crystal, space group, case, theory, remark, result, experiment
orthorhombic LaLuO3, -, -, DFT (PBE), -, calculated min. direct gap 4.197 eV, "optical gap = 5.6 eV (at an unstated temperature, on a single crystal)"
PtHg2, P4/mmm, -1.5% uniaxial strain along [110], DFT (r2SCAN), -, minimum optical phonon frequency ω_min at the Γ point (imaginary modes negative) 50.15 cm^-1, -
tetragonal TaSbO5, "I4mm, #107", -, DFT (PBE), -, minimum optical phonon frequency ω_min at the Γ point (imaginary modes negative) -160.6 cm^-1, -
monoclinic AlScInN3, "C2/m, #12", C2 order with 57% unlike pairs, vdW-DF-C09, doubtful, orientationally averaged effective hole mass (harmonic average) 0.571 mₑ, -
InGa3O6, Cm, -1% biaxial strain in the (010) plane, DFT (PBE), -, E_strained − E_unstrained 2.078 meV atom⁻¹; mean biaxial stress (tension positive) -2.822 GPa, -
trigonal Ga3PAs2, "P3m1, #156", -, PET-OMat-S (machine-learned potential), -, cell volume per atom 23 Å^3/atom, -
tetragonal HfTlAlAs2, "P-4m2, #115", -, PET-OMat-S (machine-learned potential), -, single-crystal elastic constant C11 42.50 GPa; single-crystal elastic constant C12 36.79 GPa; single-crystal elastic constant C13 16.25 GPa; single-crystal elastic constant C33 39.21 GPa; single-crystal elastic constant C44 -1.31 GPa, -
cubic PdCd3, "Pm-3m, #221", -, DFT (PBEsol), -, unit-cell edge length a 4.157 angstrom; density 10.26 g cm⁻³; mean distance to the closest neighbouring atom 2.939 angstrom, -
tetragonal ordered Ga0.25Al0.75S, "I-42m, #121", at 7.5 GPa, DFT (r2SCAN), -, N(E) within ~0.2 eV of EF 0.080 states/eV per atom, -
tetragonal HfSnO4, "P-4m2, #115", at 20 GPa, GW (G0W0 from PBE), -, calculated Eg 3.5 eV, -
orthorhombic HfMoCo2Si2, "Pmc2_1, #26", -, WC, -, N(E) within ~0.4 eV of EF 0.584 states/eV per atom, -
rhombohedral Ge2BiSbTe5, "R3m, #160", at 3 GPa, rev-vdW-DF2, -, cell volume per atom 29 Å^3/atom, -
LaHg2, P6/mmm, "-3% biaxial strain in the (0001) plane, other dimensions held", DFT (PBE), -, N(E) within ~0.2 eV of EF 0.776 states/eV per atom; ⟨vF⟩ 4.861 10⁵ m/s; E_strained − E_unstrained 26.03 meV atom⁻¹; mean biaxial stress (tension positive) -5.668 GPa, -
trigonal ordered AlTe0.5Se0.25S0.25, "P3, #143", -, DFT (LDA), -, cell volume per atom 26 Å^3/atom, -
orthorhombic Ga4BiAs2Sb, "Pmm2, #25", -, PET-OMat-S (machine-learned potential), -, bulk elastic modulus 46 GPa, -
orthorhombic ordered Ta0.25Nb0.75O2, "Pmmm, #47", "+2% biaxial strain in the (010) plane, other dimensions held", DFT (PBE), -, N(E) within ~0.4 eV of EF 0.507 states/eV per atom; E_strained − E_unstrained 16.41 meV atom⁻¹; mean biaxial stress (tension positive) 10.56 GPa, -
tetragonal WP, "I4_1md, #109", -, PET-OMAD-S (machine-learned potential), "doubtful: differences from other cells or methods may come from unequal k-meshes, smearings or other settings", "single-crystal elastic constant C44 93.38 GPa; Poisson's ratio (Voigt–Reuss–Hill average) 0.325; speed of sound (longitudinal, polycrystalline) 5.498 km/s; transverse elastic wave velocity in the polycrystal 2.799 km/s; ΘD (elastic) 384.8 K", "WP (Pnma): Debye temperature = 472 K (single crystal, calorimetric, low-temperature specific heat)"
trigonal GaBPSb, "P3m1, #156", "+1.6% biaxial strain in the (10-10) plane, other dimensions held", PET-MAD-S 1.6 (machine-learned potential), without LO-TO splitting, top zone-centre optical mode 646 cm^-1, -
orthorhombic RuNiCu, "Fmm2, #42", on the lattice of CoNiCu, DFT (PBE), -, N(E) within ~0.2 eV of EF 1.230 states/eV per atom; ⟨vF⟩ 2.910 10⁵ m/s, -
rhombohedral Mn3SeO6, "R3, #146", on the lattice of Mn3WO6, DFT (PBEsol), -, mean distance to the closest neighbouring atom 1.906 angstrom; average distance from the Se site to its 6 nearest neighbors 2.061 angstrom, -
monoclinic GaAl5Sb6, "Pm, #6", -, DFT (PBEsol), -, cell volume per atom 29 Å^3/atom, -
rhombohedral ordered Cd0.5Zn0.5Se, "R3m, #160", "+2% biaxial strain in the (0001) plane, other dimensions held", DFT (LDA), -, minimum optical phonon frequency ω_min at the Γ point (imaginary modes negative) 44.82 cm^-1, -
tetragonal IrNiGeSi, "P4mm, #99", -, DFT (PBEsol), -, density 11.04 g cm⁻³; mean distance to the closest neighbouring atom 2.421 angstrom; unit-cell edge length a 3.258 angstrom; length of lattice vector c 4.984 angstrom; average distance from the Ir site to its 6 nearest neighbors 2.476 angstrom, -
MnFe2Ni9, P4/mmm, -0.5% biaxial strain in the (001) plane, MEAM (force field), -, E_strained − E_unstrained 0.468 meV atom⁻¹; mean biaxial stress (tension positive) -1.342 GPa, -
orthorhombic Fe2PtNi, "Pmmm, #47", -, DFT (PBEsol), -, cell volume per atom 12 Å^3/atom, -
15R-ZnS, "R3m, #160", +3.38% shear strain between [1-100] and [0001], Stillinger-Weber (force field), -, E_strained − E_unstrained 1.514 meV atom⁻¹; shear stress 0.751 GPa, -
tetragonal LaIn6, "P4/nbm, #125", "+3% uniaxial strain along [100], other dimensions held", DFT (PBEsol), doubtful, E_strained − E_unstrained 6.575 meV atom⁻¹, -
trigonal HfZrVN3, "P3m1, #156", +6.75% shear strain between [11-20] and [0001], PET-MAD-S 1.6 (machine-learned potential), -, E_strained − E_unstrained 27.52 meV atom⁻¹; shear stress 12.06 GPa, -
α-Si3N4, P31c, +0.8% biaxial strain in the (10-10) plane, DFT (PBE), -, electron effective mass 0.58 mₑ, "Si3N4 (amorphous): electron mass = 0.5 m_e (film, approximate value)"
monoclinic AlB3N3P, "Cm, #8", "+3% biaxial strain in the (001) plane, other dimensions held", HSE06@PBE, -, calculated Eg 1.9 eV, -
Co3O4, Fd-3m, +2.4% biaxial strain in the (111) plane, PET-OMat-S (machine-learned potential), -, cell volume per atom 10 Å^3/atom, "unstrained Co3O4 (Fd-3m): volume = 9.43 Å³/atom (296 K, diffraction)"
W6Mo, R-3, "+4.5% biaxial strain in the (0001) plane, other dimensions held", DFT (PBE), -, E_strained − E_unstrained 124.0 meV atom⁻¹; mean biaxial stress (tension positive) 24.80 GPa, -